Calculations on β-LiAsSe2 (gap: own, wavelength: 2000, thickness: 500) with r2SCAN yield a computed offset of the absorption edge above E_g of 0.14 eV, a computed Kane energy parameter of the lowest vertical band-to-band transition of 0.53 eV, a spread of the absorption onset energy E_onset between polarisations of 0.31 eV, an abs. coeff. (2000 nm) of 0.00 per μm and a maximum theoretical power conversion efficiency (PCE) of a solar absorber layer 500 nm thick of 25.8 %.
With PBE with spin-orbit coupling, by independent particles and with the shift to HSE06's gap, at long wavelengths, we obtain for TlAcTe2 in R-3m (gap: HSE06, wavelength: 589, thickness: 500) a long-wavelength refractive index (IPA + SOC) of 2.97 and a static birefringence Δn (IPA, with SOC) of 0.037.
Experiment gives NaOCN (R3m) a formation enthalpy of -405 kJ/mol, or -1.05 eV/atom (298.15 K, critically evaluated thermochemical data). With r2SCAN, we obtain for NaOCN (sodium cyanate) in R3m a ΔH_f of -1.04 eV/atom.
With PBE, we obtain for TiNiB in Cmcm (compare: mixture) a DFT-PBE atomic volume of 10.58 Å^3/atom and a GGA-PBE formation energy E_form of -0.699 eV/atom.
Calculations on CsCuCdI6 in P2 with r2SCAN+rVV10 yield a magnetization M of 0.00 Bohr magnetons per atom.
Calculations on CrSeCl in Pmmn with r2SCAN yield a density ρ of 4.08 g/cm³, an E_hull (compound itself excluded from the hull) of 22 meV/atom and a cohesive energy (E_coh) of 3.58 eV/atom.
Calculations on Ag6SbAsS6 in R3 with HSE06 yield a computed minimum direct band gap of 2.45 eV.
With r2SCAN, we obtain for Li2MgGeSe4 in I-4 a highest zone-centre vibrational wavenumber excluding the longitudinal-optical (LO) shift of 354 cm-1, a frequency of the most intense Raman mode in the 120–400 cm⁻¹ range of 206 cm-1, a Raman scattering efficiency of the strongest peak in the 120–400 cm⁻¹ range of 1237.4 10⁻⁹ per cm and steradian, a Raman efficiency summed over all non-longitudinal modes between 120 and 400 cm⁻¹ of 1796.0 10⁻⁹ per cm and steradian and an area of the dominant Raman band in the 120–400 cm⁻¹ window normalised to the whole-spectrum area of 46 %.
Calculations on LaSI (lanthanum sulfide iodide) in R-3m with a calculation of effective masses (r2SCAN on HSE06+D3's structure, without spin-orbit coupling) yield a minimum eigenvalue of the hole effective-mass tensor of 0.68 m_e, a m_h* along the heaviest direction of 1.21 m_e, a separation ΔE between the top valence band and the next lower band at the hole band edge of 0.65 eV, a smallest splitting between the lowest and next conduction bands near the conduction band minimum of 0.66 eV and a minimum VB1–VB2 splitting over states near the VBM of 0.52 eV.
Calculations on LiGe2As3 in Cc with r2SCAN with spin-orbit coupling yield a r2SCAN spin splitting at the valence band maximum of 20 meV, a Rashba parameter at the VBM (r2SCAN) of 0.43 eV Å, a r2SCAN share of the spin texture along one axis near the VBM of 89 %, an overall single-axis fraction of the VBM spin texture (r2SCAN) of 88 % and a conduction-band-edge spin splitting calculated with r²SCAN of 7 meV.
Calculations on BaZn in Pm-3m with r2SCAN+rVV10 yield a magnetization M of 0.00 Bohr magnetons per atom.
With r2SCAN+rVV10, we obtain for Rb2HfSe3 in C2/m a computed bandgap of 2.43 eV.
Calculations on BaAcTl2 in P4/mmm with r2SCAN yield a volume per atom of 36.7 Å^3/atom.
With r2SCAN, we obtain for Na2MgGeS4 in I-4 a ΔH_f of -1.15 eV/atom.
Calculations on ordered Cs0.5Rb0.5O in Pmmn with r2SCAN yield an ion-clamped dielectric constant of 2.78, a lowest zone-centre optical mode frequency of 27 cm-1 and a highest zone-centre phonon wavenumber with the longitudinal-optical (LO) correction of 823 cm-1.
With r2SCAN+rVV10, we obtain for LaBi2Te in Cmcm a volume per atom of 33.6 Å^3/atom.
Calculations on Pb2(BO3)F in P3m1 with PBEsol yield a magnetization M of 0.00 Bohr magnetons per atom.
With r2SCAN, we obtain for Li4Si in I4/m a computed bandgap of 0.00 eV.
With r2SCAN, we obtain for PtBeSi3 in R3m a ΔH_f of -0.15 eV/atom.
Calculations on BaBiCuS3 in Cmcm with HSE06 yield a computed bandgap of 2.24 eV.
In experiments on BaO (Fm-3m), the cohesive energy is 983 kJ/mol (298 K, standard enthalpy of atomisation). In experiments on BaO (halite, Fm-3m), the density is 6.09 g/cm³ (calculated from molar volume). Calculations on BaO (barium oxide) in R3m with r2SCAN yield a density ρ of 6.00 g/cm³, an E_hull (compound itself excluded from the hull) of 26 meV/atom and a cohesive energy (E_coh) of 5.17 eV/atom.
Calculations on Sr2Ni5Si3 in R-3m with r2SCAN+rVV10 yield a density ρ of 5.54 g/cm³, an E_hull (compound itself excluded from the hull) of 23 meV/atom, a cohesive energy (E_coh) of 4.81 eV/atom and an electronic DOS g(E_F) of 0.50 per eV per atom.
Calculations on CsGaS2-mC16 with HSE06 yield a computed minimum direct band gap of 4.31 eV.
Calculations on Th(CN2)2 in I4/mcm with r2SCAN+rVV10 yield an ε(0) of 16.3.
Calculations on LiTiPd2 in Fm-3m with r2SCAN, for the best-conducting or the mean polarisation (remark: above a zero of ε1 at 1.54 eV that is too damped to count) yield a lowest plasmon energy (best-conducting or mean polarization) of 9.29 eV.
Calculations on LaCuGeTe2Se in Cmcm with HSE06 yield a computed minimum direct band gap of 1.14 eV.
Calculations on TiO2-II in Pbcn with r2SCAN+rVV10 yield a lowest zone-centre optical mode frequency of 153 cm-1 and a highest zone-centre phonon wavenumber with the longitudinal-optical (LO) correction of 858 cm-1.
With PBEsol, at 300 K with vibrations, we obtain for ZrTa in P4/nmm a vibrationally corrected PBEsol equilibrium volume at room temperature of 19.98 Å^3/atom.
With r2SCAN, we obtain for LuRh3O6 in C2/m a density ρ of 7.96 g/cm³, an E_hull (compound itself excluded from the hull) of 72 meV/atom and a cohesive energy (E_coh) of 5.35 eV/atom.
Calculations on Cd2ZnTe3 in Cmc21 with r2SCAN+rVV10 yield a density ρ of 5.77 g/cm³, an E_hull (compound itself excluded from the hull) of 5 meV/atom and a cohesive energy (E_coh) of 2.49 eV/atom.
Calculations on Na10CaP4O16 in P-421c with PET-MAD, harmonic, on a structure that the potential relaxed and DFT didn't yield a MLIP-predicted lowest ω_opt(Γ) (< 0 if imaginary) of -97 cm-1, a highest Γ-point phonon frequency without LO-TO splitting (machine-learning potential) of 1084 cm-1, a lowest vibrational wavenumber among modes that double the unit cell (machine-learned force field, negative when imaginary) of -98 cm-1, a most negative phonon frequency (MLIP, 0 if no imaginary modes) of -98 cm-1 and a highest phonon wavenumber calculated with a machine-learning force field of 1105 cm-1.
With r2SCAN+rVV10, we obtain for Y2CBr2 in P-3m1 a computed minimum direct band gap of 1.18 eV.